Calculated properties

At the PBEsol level, ZrWTi₂C₄ (zirconium tungsten titanium carbide) [R3̄m] ((0001) biaxial strain, ε = -3%) shows an average volume per atom of 10.2 Å^3/atom.
At the PET-MAD-S 1.6 (machine-learned potential) level, LaRu3Si2 [P6/mmm] (+3% biaxial strain in the (0001) plane) shows an average volume per atom of 16.6 Å^3/atom. In experiments on unstrained LaRu3Si2 (P63/m), the volume is 16.55 Å³/atom (diffraction).
At the CHGNet 0.3.0 (machine-learned potential) level, NaO₄I [I4₁/a] (under uniaxial strain of +1.2% in the [110] direction) shows an average volume per atom of 14.5 Å^3/atom. Experimentally, unstrained NaO4I (I41/a) has a volume of 14.18 Å³/atom (diffraction).
According to MACE-MPA-0 (machine-learned potential), lanthanum lutetium oxide (LaLuO₃) [P3m1] ((0001) biaxial strain, ε = -1.6%) has an average volume per atom of 14.4 Å^3/atom.
According to SCAN, Sn₂SbI [P3m1] has an average volume per atom of 37.8 Å^3/atom.
According to PET-OMAD-S (machine-learned potential), ordered RuSn₀.₂₅Si₀.₇₅ [R3] has an average volume per atom of 13.9 Å^3/atom.
According to rev-vdW-DF2, CrPC [R3̄m] (under 1 GPa pressure) has an average volume per atom of 10.7 Å^3/atom.
According to PET-OMat-S (machine-learned potential), Cs4V2S5 [Cm] (-2.4% biaxial strain in the (010) plane) has an average volume per atom of 42.1 Å^3/atom.
At the PET-OMat-S (machine-learned potential) level, ordered RbGe₀.₅Sn₀.₅I₀.₅Br₂.₅ [Pmmm] shows an average volume per atom of 39.0 Å^3/atom.
According to MACE-MPA-0+D3(BJ) (machine-learned potential), ordered Hf₀.₅Ti₀.₅O₂ [P4̄m2] has an average volume per atom of 10.4 Å^3/atom.
At the PET-OMat-S (machine-learned potential) level, tetragonal hafnia ((001) biaxial strain, ε = +2%) shows an average volume per atom of 11.6 Å^3/atom. In experiments on unstrained HfO2 (P21/c), the volume is 11.53 Å³/atom (diffraction).
According to PBEsol, GeZrO₃ [Amm2] (under 1.5 GPa pressure) has an average volume per atom of 13.7 Å^3/atom.
At the PBE level, cubic SrSnO3 [Pm-3m] (at 4 GPa) shows an average volume per atom of 13.4 Å^3/atom. As measured, SrSnO3 (Pnma) at ambient pressure has a volume of 13.07 Å³/atom (diffraction).
At the LDA level, MgCNi3 [Pm-3m] (-2.4% biaxial strain in the (001) plane) shows an average volume per atom of 10.1 Å^3/atom.
At the LDA level, cubic cesium calcium bromide shows an average volume per atom of 34.0 Å^3/atom.
According to PBEsol, ordered In₀.₇₅Ga₀.₂₅P₀.₇₅As₀.₂₅ [Pmm2] ((001) biaxial strain, ε = -1.2%) has an average volume per atom of 24.3 Å^3/atom.
At the PET-MAD-S 1.6 (machine-learned potential) level, LaLuF₆ (lanthanum lutetium fluoride) [P2/m] shows an average volume per atom of 15.7 Å^3/atom.
At the PBE level, yttrium niobate (YNbO₄) [P4̄m2] shows an average volume per atom of 11.8 Å^3/atom. In the lab, YNbO4 (C2/c) shows a volume of 12.36 Å³/atom (diffraction).
At the MACE-MPA-0 (machine-learned potential) level, ordered BaZr₀.₅Ti₀.₅O₃ [Amm2] shows an average volume per atom of 14.6 Å^3/atom.
According to PBE, ordered Hf₂In₀.₅Al₀.₅C [P6̄m2] has an average volume per atom of 17.3 Å^3/atom.
At the SevenNet-l3i5 (machine-learned potential) level, copper(I) selenide (Cu₂Se) [Cmcm] shows an average volume per atom of 18.5 Å^3/atom. Experiment gives Cu2Se (F-43m) a volume of 16.60 Å³/atom (diffraction).
At the PBE level, CuGaSSe [P3m1] (+0.5% biaxial strain in the (11-20) plane) shows an average volume per atom of 21.6 Å^3/atom.
At the EAM (force field) level, PtPdNi2 [C2/m] (+1% uniaxial strain along [100]) shows an average volume per atom of 12.9 Å^3/atom.
At the r2SCAN level, SrSb₂Ta₂O₉ [I4/mmm] (under 4 GPa pressure) shows an average volume per atom of 12.6 Å^3/atom.
At the GFN1-xTB (tight binding) level, Ge₇C₅ [R3] shows an average volume per atom of 14.5 Å^3/atom.
According to SevenNet-l3i5 (machine-learned potential), 2H-germanium ((0001) biaxial strain, ε = +1.2%) has an average volume per atom of 24.3 Å^3/atom. When unstrained Ge (Fd-3m) is measured, the volume is 22.63 Å³/atom (298 K, diffraction).
According to rVV10, Sn₃PtS₈ (tin platinum sulfide) [P3̄m1] has an average volume per atom of 22.4 Å^3/atom.
At the PBE+D3(BJ) level, W2Se3Te [P-3m1] (P-3m1 order with 6% unlike pairs) shows an average volume per atom of 20.9 Å^3/atom.
According to PBEsol, HfSnO4 [Cmmm] has an average volume per atom of 12.3 Å^3/atom.
At the r2SCAN+D3(BJ) level, cesium hexafluorostannate (Cs₂SnF₆) [Fm3̄m] shows an average volume per atom of 20.7 Å^3/atom.
At the vdW-DF-cx level, rock-salt hafnium nitride [Fm3̄m] shows an average volume per atom of 11.5 Å^3/atom. Measurements on it find a volume of 11.53 Å³/atom (diffraction).
According to Stillinger-Weber (force field), ordered Hg₀.₅Zn₀.₅Se [P3m1] (P3m1 ordered phase, 12% dissimilar pairs) has an average volume per atom of 25.3 Å^3/atom.